Benchmark for Pd5Sb2 (P63cm)

Volume. Calculations give 16.97 Å³/atom with r²SCAN. Experiment gives 16.54 Å³/atom (diffraction).